At the r2SCAN level, Cu2TcI6 (R-3) shows a volume per atom of 34 Å³ per atom.
At the r2SCAN level, Sc3AlC2 (P63/mmc) shows a volume per atom of 16 Å³ per atom.
At the r2SCAN level, CsNiO2 (C2/m) shows a volume per atom of 22 Å³ per atom.
According to r2SCAN, Ti3PbC2 (P63/mmc) has a volume per atom of 14 Å³ per atom.
According to r2SCAN, InMo3Se3 (P63/m) has a volume per atom of 23 Å³ per atom.
According to r2SCAN, MnGa2 (P4/mmm) has a volume per atom of 16 Å³ per atom.
At the r2SCAN level, breithauptite (nickel antimonide) (P63/mmc) shows a volume per atom of 17 Å³ per atom. As measured, it has a volume of 17.22 Å³/atom (diffraction).
According to r2SCAN+rVV10, Nb3Tc2 (I4/mmm) has a volume per atom of 16 Å³ per atom.
According to r2SCAN, Ti2SnO6 (C2/m) has a volume per atom of 11 Å³ per atom.
At the r2SCAN+rVV10 level, SrLa2Al2O7 (Cmmm) shows a volume per atom of 12 Å³ per atom.
According to PBEsol, LiNbO3-type magnesium metastannate has a volume per atom of 11 Å³ per atom.
At the r2SCAN level, ThMgC (P4/nmm) shows a volume per atom of 20 Å³ per atom.
At the r2SCAN+rVV10 level, Li4Sr3P4 (Immm) shows a volume per atom of 20 Å³ per atom.
According to r2SCAN, ruthenarsenite (ruthenium arsenide) has a volume per atom of 15 Å³ per atom.
At the r2SCAN level, Co21Al2B6 (Fm-3m) shows a volume per atom of 10 Å³ per atom.
According to r2SCAN, Ni5O4(AsO4)2 (P-1) has a volume per atom of 11 Å³ per atom.
According to r2SCAN, brownmillerite (tetracalcium aluminoferrite) has a volume per atom of 12 Å³ per atom.
At the r2SCAN+rVV10 level, Mg2GaPN4 (Pmn21) shows a volume per atom of 11 Å³ per atom.
At the r2SCAN level, Hf4BN2 (Imma) shows a volume per atom of 14 Å³ per atom.
According to r2SCAN, gallium(III) nitride (GaN) has a volume per atom of 11 Å³ per atom. Measurements on GaN (P63mc) find a volume of 11.52 Å³/atom (diffraction).
At the r2SCAN+rVV10 level, AgZnGaTe3 (Cm) shows a volume per atom of 30 Å³ per atom.
At the r2SCAN+rVV10 level, Ba2CdS3 (Pnma) shows a volume per atom of 28 Å³ per atom. Experiment gives it a volume of 27.77 Å³/atom (diffraction).
According to r2SCAN, Ca2Al7 (R-3m) has a volume per atom of 20 Å³ per atom.
At the r2SCAN level, FeAl2B2 (P4/mbm) shows a volume per atom of 10 Å³ per atom.